At the r2SCAN level, YTi2AlN4 in P-42m shows a DOS near EF (about ±0.4 eV) of 0.455 states/eV per atom. At the PBE level, the chalcopyrite zinc germanium diarsenide(110) surface (d_slab = 6.1 Å) shows a calculated minimum direct band gap of 0.444 eV. In the lab, bulk ZnGeAs2 (I-42d) shows a band gap of 1.15 eV. According to EAM (force field), CoNiCuAl3 in Amm2 (remark: without LO-TO splitting) has a highest phonon wavenumber at q = 0 (without LO–TO splitting) of 322 cm^-1. According to r2SCAN, L12 LuGa3 (remark: doubtful) has a DOS near EF (about ±0.4 eV) of 0.300 states/eV per atom. According to PBEsol, an antimony substitutional on tin (3-fold site) in Ge2Si3C3Sn2 in R3m (1 in every 8 substituted) has a DOS near EF (about ±0.4 eV) of 0.151 states/eV per atom. According to rSCAN, a nitrogen substitutional on oxygen (next to 1 Nb and 2 Ta) in TaNbO5 in Pmc21 (1 in every 20 substituted) has a net magnetic moment of the simulation cell (spin only) of 1 μB and a maximum site-projected spin moment of 0.538 μB. According to optB86b-vdW, AlB5N6 in P-62m (remark: doubtful: it includes the strain energy of another functional's geometry) has a mixing energy relative to BN and AlN in the P-6m2 structure of 157.7 meV atom⁻¹. At the LDA level, a neutral P vacancy (site 2 of 4) in GaAl3P4 in P1 (32-atom cell, from the pure elements) (remark: doubtful: it includes the strain energy of another functional's geometry) shows a formation energy E_f of 4.21 eV. According to revPBE, the Y2GaInN4(11-20) surface in R-3m (d_slab = 8.4 Å) has an ionization potential of 3.39 eV. At the PBE level, CaSnO2 in P4mm shows a volume per atom of 18.7 Å³ per atom. At the PBE level, CdZn2Se3 in P3m1 shows a lattice parameter a of 4.156 Å, a lattice parameter c of 10.26 Å, a mass per unit volume of 5.193 g/cm3, an average nearest-neighbor distance ⟨dNN⟩ of 2.512 Å and a shortest interatomic distance of 2.474 Å. According to LDA, Si7C in P-43m has a DOS near EF (about ±0.4 eV) of 0.088 states/eV per atom. At the PBEsol level, CsKAg4Cl4IBr in Pm (remark: doubtful: the cell and its end members may not have kept one structure) shows a mixing energy relative to Cs2Ag4Cl4IBr and K2Ag4Cl4IBr in the Pm structure of 2.809 meV atom⁻¹. According to HSE06+D3(BJ), a neutral O interstitial in Mg2H2O3 in P-3m1 (28-atom cell) has a calculated max. energy gap near EF of 6.260 eV and a calculated energy gap between occupied and unoccupied states of 6.260 eV. According to LDA, a gallium substitutional on zinc (site 1 of 4) in CdZn4SSe4 in Cm (1 in every 12 substituted) (remark: doubtful: it includes the strain energy of another functional's geometry) has a substitutional energy of 0.97 eV. At the r2SCAN level, the (11-20) surface of SiSn in P3m1 (4.2 Å film, hydrogen-capped) shows a conduction band minimum below the vacuum level of 2.91 eV. According to r2SCAN+rVV10, a neutral selenium-on-germanium antisite defect (next to 1 Se and 2 Te) in SnGeSeTe in Pm (32-site supercell) has a mean outward displacement of first-shell atoms from the defect site of 0.340 Å and a largest displacement magnitude among host-lattice atoms of 0.542 Å. At the PBEsol level, the rock-salt indium monophosphide(110) surface (d_slab = 5.9 Å) shows a DOS near EF (about ±0.2 eV) of 0.692 states/eV per atom. According to PBEsol, the MnFePdNi(110) surface in P4mm (d_slab = 5.7 Å) has a magnetization M of 1.98 Bohr magnetons per atom. At the PBEsol level, a film with its surfaces parallel to the (101) planes of PdZn (around 9 angstroms thick, outermost zinc swapped out for gold) shows a DOS near EF (about ±0.2 eV) of 0.316 states/eV per atom. According to MACE-MPA-0+D3(BJ) (machine-learned potential), Al4SbAs3 in P-43m has a ΔEf of -0.32 eV/atom. At the WC level, the (11-20) surface of ferroelectric LiTaO3 in R3c (10.3 Å film) shows a calculated Eg of 3.36 eV. In the lab, bulk LiTaO3 (R3c) shows a band gap of 4.53 eV (powder, diffuse reflectance). At the rVV10 level, SrNi2As2 in I4/mmm shows a calculated Eg of 0.00 eV. In the lab, it shows a band gap of 0 eV (a metal, no gap). According to PBE+D3(BJ), a neutral vacant oxygen site in alpha-lithium aluminium oxide (28-atom supercell, elemental reference states) (remark: doubtful: it includes the strain energy of another functional's geometry) has a formation energy E_f of 6.91 eV.